Simulation summary

According to PBE+D3(BJ), Hg2SbBr (R3m) has a ρ of 7.036 g cm⁻³, a mean nearest-neighbour (NN) spacing of 2.805 Å, an a-axis lattice constant of 4.762 Å, a c-axis lattice parameter of 21.73 Å and an average Sb-site bond length (4 nearest neighbors) of 2.744 Å. According to r²SCAN, Nb4MnS8 (P63/mmc) (remark: not the ground state) has a magnetic moment of 0.3 μB/atom. In the lab, Nb4MnS8 (P63/mmc) shows a saturation moment per atom of 0.3231 μB (2H-NbS2 intercalate with 2a x 2a Mn superstructure, single crystal, 2 K, SQUID-VSM magnetometry). According to r²SCAN+rVV10, a sheet of ordered GeSe0.5Te0.5 (strained +2% along both in-plane axes) has an electron affinity (EA) of 3.7 eV. According to r²SCAN, In2AlSb3 (P3m1) has a bulk elastic modulus of 48 GPa. At the MACE-MPA-0+D3(BJ) (machine-learned potential) level, SbSI (antimony sulphoiodide) (Pnma) (under biaxial strain of +2% in the (001) plane, other dimensions fixed) shows an E(ε) − E(0) of 3.968 meV atom⁻¹ and a mean in-plane normal stress in the tension-positive convention of 1.011 GPa. At the LDA level, NaLiTaNbO6 (R3) shows a hole eff. mass (directional harmonic avg.) of 2.843 m0. According to SevenNet-0 (machine-learned potential), Mg3Sb2 (P-3m1) has a G_VRH of 15.16 GPa, a polycrystalline Young's modulus (Hill) of 40.43 GPa, a c11 of 59.83 GPa, a c12 of 35.17 GPa, a c13 of 28.71 GPa and a c33 of 60.36 GPa. As measured, it has a shear modulus of 15.7 GPa (resonant ultrasound spectroscopy) and a Young's modulus of 41 GPa (approximate value). At the GGA-PBE level, InAlAsBi (Pmm2) (using the InAlAsSb cell parameters) shows a mean nearest-neighbour (NN) spacing of 2.604 Å and an average Bi-site bond length (4 nearest neighbors) of 2.776 Å. According to r²SCAN, GaScN2 (P3m1) has a volume of 13 Å³/atom. At the PET-OMat-S+D3(BJ) (machine-learned potential) level, zinc-blende CdTe (F-43m) (remark: without LO-TO splitting) shows a highest optical phonon frequency at Γ of 139 cm^-1. Measurements on it find a highest zone-centre phonon of 141 cm⁻¹ (Raman scattering). According to PET-OMAD-S (machine-learned potential), Zr5C2N3 (R-3m) ((0001) biaxial strain, ε = +3%) has a volume of 13 Å³/atom. According to r²SCAN, ordered CuIn0.5Al0.5O2 (C2/m) ((001) biaxial strain, ε = -1%) has an electron effective mass of 0.55 m0.